First-principles data

We ran SevenNet-0 (machine-learned potential) on Ba₃GaO₇P [P6₃mc] and found that its mean atomic volume is 18.7 Å³ per atom.
We ran GGA-PBEsol on GeTi [Pm3̄m] and found that its mean atomic volume is 15.7 Å³ per atom.
When O₅WZr [Pm] is calculated with PET-MAD-S 1.6 (machine-learned potential), the mean atomic volume is 13.6 Å³ per atom.
We ran PBE+D3(BJ) on Br₄Cl₄HfZr [P2] and found that its mean atomic volume is 30.1 Å³ per atom.
We ran SevenNet-0 (machine-learned potential) on sodium metaphosphate (NaPO₃) [R3̄c] (-3% equibiaxial strain in (0001)) and found that its mean atomic volume is 14.1 Å³ per atom. When unstrained NaPO3 (P21/c) is measured, the volume is 13.00 Å³/atom (diffraction).
We ran GGA-PBEsol on HfN₃Zr₂ [P3̄m1] (-2% equibiaxial strain in (0001)) and found that its mean atomic volume is 11.4 Å³ per atom.
We ran GGA-PBEsol on TaW [Cmmm] and found that its mean atomic volume is 16.5 Å³ per atom.
We ran GGA-PBEsol on AgPd₅Sn₂ [Amm2] (at a pressure of 5 GPa) and found that its mean atomic volume is 15.6 Å³ per atom.
We ran MACE-MPA-0 (machine-learned potential) on TiNbCN [R3m] and found that its mean atomic volume is 10.4 Å³ per atom.
When FeB4 [Pnnm] (-2.4% biaxial strain in the (100) plane) is calculated with DFT-LDA, the mean atomic volume is 6.7 Å³ per atom. In the lab, unstrained FeB4 (Pnnm) shows a volume of 7.28 Å³/atom (diffraction).
When Pb3Ge2Se5 [R-3m] is calculated with DFT-LDA, the mean atomic volume is 24.6 Å³ per atom.
We ran GGA-PBE on GeSbScSe₄ [I4̄m2] and found that its mean atomic volume is 25.3 Å³ per atom.
When Cd₂S₂SeZn [P3m1] is calculated with PET-OMat-S (machine-learned potential), the mean atomic volume is 25.3 Å³ per atom.
We ran PET-OMat-S (machine-learned potential) on Zr2CoAg [Amm2] and found that its mean atomic volume is 18.6 Å³ per atom.
We ran DFT-LDA on MoReS₃Se [P3m1] and found that its mean atomic volume is 17.3 Å³ per atom.
We ran SevenNet-0 (machine-learned potential) on sodium zinc fluoride (NaZnF₃) [Cmcm] (at a pressure of 16 GPa) and found that its mean atomic volume is 10.2 Å³ per atom. When NaZnF3 (Pnma) at ambient pressure is measured, the volume is 11.72 Å³/atom (293 K, diffraction).